| Compound | Symmetry | System | expt. | Method | Remark | Result |
|---|---|---|---|---|---|---|
| chalcopyrite AgGaS2 | I-42d | +1.5% uniaxial strain along [001], other dimensions held | unstrained AgGaS2 (I-42d): band gap = 2.64 eV (300 K, direct, absorption) | DD-r2SCANH | - | computed minimum direct band gap 2.568 eV |
| γ-O2Te | P212121 | +4.5% shear strain between [010] and [001] | unstrained O2Te (alpha-O2Te (paratellurite), P41212): smallest direct gap = 3.79 eV (powder, diffuse reflectance spectroscopy) | HSE06 | - | computed minimum direct band gap 4.457 eV |
| AsBeCs | P63/mmc | - | - | evGW0@r2SCAN | - | computed minimum direct band gap 1.597 eV |
| PtS3Se3Sn2 | Cm | +2% biaxial strain in the (001) plane | - | rVV10 | - | computed minimum direct band gap 0.578 eV |
| MgB2GeN4 | I-42m | +2.4% uniaxial strain along [100] | - | WC | - | computed minimum direct band gap 2.982 eV |
| Ag2PbS2Se2Zr | C2 | - | - | MGGAC | - | computed minimum direct band gap 1.117 eV |
| ordered SnS0.25Te0.75 | R-3m | +2% uniaxial strain along [11-20], other dimensions held | - | r2SCAN0+SOC | doubtful: the cells may be in different spin or electronic states, so their differences needn't come from the stated change | computed minimum direct band gap 0.529 eV; E_strain 3.267 meV/atom; uniaxial stress (tension positive) 1.817 GPa |
| CsH2KS2 | Pm | +2% biaxial strain in the (100) plane, other dimensions held | - | PBEsol | - | computed minimum direct band gap 2.855 eV |
| Ca3GeO8Sr3 | C2/m | -1.5% biaxial strain in the (001) plane | - | SG4 | - | computed minimum direct band gap 2.204 eV |
| Al6GaSb7 | R3m | - | - | r2SCAN | - | computed minimum direct band gap 1.041 eV |
| pirquitasite (Ag2S4SnZn) | I-4 | - | - | r2SCAN+rVV10 | - | computed minimum direct band gap 0.966 eV |
| MgPbS4SnZn | P2/m | -1.2% uniaxial strain along [010] | - | SCAN0 | - | computed minimum direct band gap 1.635 eV |
| BiSbOS2 | P4/nmm | +1.5% biaxial strain in the (001) plane | - | HSE06+D3(BJ) | - | computed minimum direct band gap 0.611 eV |
| Ga2Se3 | I41md | +2.4% biaxial strain in the (001) plane, other dimensions held | unstrained Ga2Se3 (α, sphalerite, F-43m): smallest direct gap = 2.1 eV | GW (G0W0 from r2SCAN) | - | computed minimum direct band gap 3.125 eV |
| AlCu2S3ScSe | P1 | - | - | PBEsol0+SOC | - | computed minimum direct band gap 3.419 eV |
| AsBiO6Sr | P312 | +1.2% biaxial strain in the (0001) plane | - | HSE06 | - | computed minimum direct band gap 3.268 eV; E_strain 3.804 meV/atom; average in-plane stress (σ_xx + σ_yy)/2 (tensile > 0) 3.555 GPa |